First-principles data

SrRuP (strontium ruthenium phosphide) in P4/nmm, tetragonal by r2SCAN+rVV10 -> E$_{form}$ -0.9 eV per atom
CsCu$_{3}$O$_{2}$ (cesium copper oxide) in P$\bar{3}$m1, trigonal by r2SCAN+rVV10 -> E$_{form}$ -0.8 eV per atom
Cs$_{2}$CuSbBr$_{6}$ in R3m, rhombohedral by r2SCAN+rVV10 -> E$_{form}$ -1.2 eV per atom
Cd$_{5}$O$_{2}$(OH)$_{6}$ in R$\bar{3}$m, rhombohedral by r2SCAN+rVV10 -> E$_{form}$ -1.1 eV per atom
RhBe in Pm-3m by r²SCAN -> E$_{form}$ -0.6 eV per atom
CdClF in P4/nmm, tetragonal by r2SCAN+D4 -> E$_{form}$ -1.9 eV per atom
clinoenstatite (MgSiO$_{3}$) by r²SCAN -> E$_{form}$ -3.1 eV per atom; vs expt.: formation enthalpy = -1545 kJ/mol (enstatite (monoclinic), 298 K)
Pb$_{2}$BiF$_{7}$ (lead bismuth fluoride) in Cm, monoclinic by r²SCAN -> E$_{form}$ -2.6 eV per atom
CsCl-type LuRh by PBE -> E$_{form}$ -0.9 eV per atom
PbSiF$_{6}$ in R$\bar{3}$, rhombohedral by r²SCAN -> E$_{form}$ -3.2 eV per atom
PbSb2F12 in P-1 by r2SCAN+rVV10 -> E$_{form}$ -2.6 eV per atom
Ni-Ga compound NiGa in P6/mmm, hexagonal by r²SCAN -> E$_{form}$ -0.4 eV per atom; vs expt.: NiGa (Pm-3m): formation enthalpy = -89.7 kJ/mol (give or take 0.02, by high-temperature direct synthesis calorimetry)
rock-salt ScC by PBE -> E$_{form}$ -0.1 eV per atom
AlGeSe in P$\bar{3}$m1, trigonal by r2SCAN+D4 -> E$_{form}$ -0.6 eV per atom
ZrPS in P4/nmm, tetragonal by r2SCAN+rVV10 -> E$_{form}$ -1.4 eV per atom
Mg$_{3}$Ga$_{2}$AlB$_{6}$ (magnesium gallium aluminum boride) in P3m1, trigonal by r²SCAN -> E$_{form}$ -0.1 eV per atom
Dy$_{2}$TeO$_{6}$ in P321, trigonal by r²SCAN -> E$_{form}$ -2.8 eV per atom
Gd$_{2}$Ir$_{6}$B (gadolinium iridium boride) in Fm$\bar{3}$m, cubic by r²SCAN -> E$_{form}$ -0.6 eV per atom
Th-Ga compound ThGa in Cmcm, orthorhombic by PBE -> E$_{form}$ -0.5 eV per atom
SrTaAsO$_{6}$ in P312, trigonal by PBE -> E$_{form}$ -2.3 eV per atom
HfO(TeO3) in P21/c by r2SCAN+rVV10 -> E$_{form}$ -2.5 eV per atom
Ba$_{3}$Tb$_{8}$CdPd$_{4}$O$_{20}$ in P4/n, tetragonal by r²SCAN -> E$_{form}$ -2.8 eV per atom
Cu2ZrGeS4 in P3m1 by PBE -> E$_{form}$ -0.6 eV per atom
Sr$_{2}$SnP$_{2}$ (strontium tin phosphide) in Pnma, orthorhombic by r2SCAN+rVV10 -> E$_{form}$ -1.0 eV per atom